Calculated properties

When zinc blende beryllium selenide (+1.6% biaxial strain parallel to (110)) is calculated with GFN1-xTB (tight binding), the strain energy per atom is 5.690 meV per atom and the average in-plane normal stress (+ tensile, − compressive) is 3.256 GPa.

When tetragonal Ca₆MgCd₃Ga₂ (I4mm) is calculated with SevenNet-0 (machine-learned potential), the lowest zone-center optical phonon frequency (negative if imaginary) is 36.36 cm-1.

We ran N12-SX on monoclinic Ca₃WO₆ (tricalcium tungstate) (C2/m) (-1.5% [100] uniaxial strain) and found that its calculated VBM–CBM gap is 4.83 eV. When unstrained Ca3WO6 (P21/c) is measured, the band gap is 3.6 eV (powder, diffuse reflectance).

We ran LDA on tetragonal Cu₂GaSi (P4/mmm) (remark: doubtful: it includes the strain energy of another functional's geometry) and found that its enthalpy of formation is 0.08 eV atom⁻¹.

When orthorhombic TaVN₂ (Pmma) is calculated with r²SCAN, the density of electronic states g(E) within roughly 0.2 eV on either side of the Fermi level is 0.355 states/eV per atom.

We ran r²SCAN on tetragonal ordered MgS₀.₅Se₀.₅ (I-42d) (-2% biaxial strain parallel to (001)) and found that its mean atomic volume is 24.0 Å³ per atom.

We ran PBEsol on cubic ordered Al₀.₂₅In₀.₇₅P (P-43m) (-2% [111] uniaxial strain) (remark: doubtful) and found that its mean high-frequency relative permittivity is 10.24 and its long-wavelength index of refraction (isotropic average) is 3.200.

When Mo2InSn3 (Fmm2) is calculated with PBEsol, the B0 is 123 GPa.

We ran PBEsol on rhombohedral CuPtF₆ (R-3) (+2% [0001] uniaxial strain) (remark: without LO-TO splitting) and found that its highest-frequency Γ mode without LO–TO splitting is 555 cm-1.

We ran BEEF-vdW on hexagonal Ta₄Cr₃ (P6/mmm) (+3.6% [0001] uniaxial strain) and found that its calculated VBM–CBM gap is 0.00 eV.

We ran PBEsol on PtGaGe (F-43m) and found that its density of electronic states g(E) within roughly 0.4 eV on either side of the Fermi level is 0.316 states/eV per atom.

We ran r²SCAN on MgTiO3 (Pnma) (on the lattice of MgSiO3) (remark: without LO-TO splitting) and found that its highest-frequency Γ mode without LO–TO splitting is 970 cm-1. When unstrained MgTiO3 (R-3) is measured, the highest zone-centre phonon is 714 cm⁻¹ (powder, 293 K, Raman spectroscopy).

When cubic In₄Co₄BiSb₃ (P-43m) (+2% [110] uniaxial strain, lateral dimensions fixed) is calculated with r²SCAN+SOC, the density of electronic states g(E) within roughly 0.4 eV on either side of the Fermi level is 0.766 states/eV per atom, the strain energy per atom is 3.486 meV per atom and the axial stress under uniaxial loading (tensile positive) is 2.748 GPa.

We ran PBEsol on tetragonal LaPdIrGe₂ (I-4m2) and found that its density of electronic states g(E) within roughly 0.2 eV on either side of the Fermi level is 0.810 states/eV per atom, its modulus of rigidity (Hill average) is 38.53 GPa, its modulus of elasticity (Hill average) is 104.6 GPa, its elastic tensor component C11 is 173.6 GPa, its elastic tensor component C12 is 66.43 GPa and its elastic tensor component C13 is 113.2 GPa.

We ran r²SCAN+D3(BJ) on rhombohedral Sc₂Te₃ (scandium(III) telluride) (R-3c) and found that its mean atomic volume is 29.9 Å³ per atom. Experimentally, Sc2Te3 (Fddd) has a volume of 29.41 Å³/atom (298 K, diffraction).

When monoclinic CaN₆ (P2₁/m) is calculated with HSE06, the mean atomic volume is 13.7 Å³ per atom.